## TiS3 in P21/m, +0.75% biaxial strain in the (001) plane
PBE+D3(BJ) results
longest distance from Ti to its first shell of neighbours: 2.625 Å
strain normal to the (001) plane: -0.315 %

## La2FeAlO6 in R-3
DFT-PBE results
remark: not the ground state
formation energy: -2.80 eV per atom

## GeGa2Te4 in R3m
SevenNet-0 (machine-learned potential) results
remark: doubtful: it includes the strain energy of another functional's geometry
formation energy: -0.18 eV per atom

## NaPSeTe in P3m1
DFT-PBE results
computed band gap: 0.17 eV

## MgZn2O3 in P3m1, -0.75% biaxial strain in the (0001) plane
PET-MAD-S 1.6 (machine-learned potential) results
volume: 11.7 Å³ per atom

## Ge2ZrSnO6 in R3m
DFT-PBE results
computed smallest direct gap: 2.588 eV

## Cd2Zn2S3Se in P3m1, biaxially strained by +1% in the (0001) plane
DFT-PBEsol results
remark: without LO-TO splitting
highest zone-center phonon frequency: 329 cm⁻¹

## TiSiN2O in Cc
DFT-PBEsol results
lowest optical phonon at the zone centre (negative if imaginary): 142.9 cm⁻¹

## Li2In3Sn2Pb in Pmmm, biaxially strained by -0.75% in the (001) plane
PW91 results
remark: doubtful
energy relative to the unstrained cell: -0.049 meV/atom

## hexagonal BN, +2% uniaxial strain parallel to [1-100]
DFT (LDA) results
energy relative to the unstrained cell: 8.974 meV/atom
uniaxial stress, positive in tension: 16.77 GPa

## Na3LiNb4O12 in C2, biaxially strained by -0.75% in the (001) plane
HSE06@PBE results
computed band gap: 5.78 eV

## beta-SnF2 in P212121, +1% uniaxial strain along [100]
HSE06@PBE results
computed smallest direct gap: 4.864 eV

## Li3BiS3 in R3c, at 15 gigapascals
HSE03 results
computed smallest direct gap: 2.777 eV

## CsBaVF7 in Cmcm
PBE+U results
lattice constant a: 7.430 Å
lattice constant b: 11.66 Å
lattice constant c: 9.015 Å

## YInAlN3 in P3m1
B3LYP results
computed smallest direct gap: 3.587 eV

## AsSbSe3, 2D sheet
DFT-PBEsol results
remark: doubtful
electron affinity: 4.69 eV

## Ca2RuO4 in Cmce, biaxially strained by -2% in the (001) plane
DFT-PBEsol results
density of states within about 0.4 eV of the Fermi level: 0.429 states/eV per atom
spin polarisation near the Fermi level: -13.81 %
largest spin moment on one atom: 0.801 μB
lab value: unstrained Ca2RuO4 (S-Pbca (insulating)): ordered moment 1.3 μB (for Ru, neutron powder diffraction)

## TiTaNbMo3 in Cmm2
DFT (r2SCAN) results
longest distance from Ta to its first shell of neighbours: 2.815 Å

## YNbO4 in P-4m2
DFT-PBE results
computed smallest direct gap: 2.100 eV
lab value: YNbO4 (monoclinic fergusonite, C2/c): band gap 4.55 eV (powder, UV-vis diffuse reflectance)

## klockmannite CuSe
DFT (LDA) results
density of states within about 0.4 eV of the Fermi level: 0.361 states/eV per atom

## ordered PTe0.5Se0.5 in R-3m
DFT-PBEsol results
remark: doubtful
mean Fermi velocity: 13.03 10⁵ m/s

## TiSnSe4 in P2/m, -3% biaxial strain in the (100) plane, other dimensions held
DFT (LDA) results
density of states within about 0.2 eV of the Fermi level: 0.272 states/eV per atom
energy relative to the unstrained cell: 19.09 meV/atom
mean in-plane stress, positive in tension: -4.836 GPa

## HfZrTiN3 in P3m1
PET-OMat-S (machine-learned potential) results
elastic constant C44: 168.1 GPa
Poisson's ratio (Hill average): 0.254
longitudinal speed of sound in a polycrystal: 6.985 km/s
transverse speed of sound in a polycrystal: 4.011 km/s
elastic Debye temperature: 593.2 K

## NaH2AlCO5 in Imma
PBEsol+D3(BJ) results
computed smallest direct gap: 5.264 eV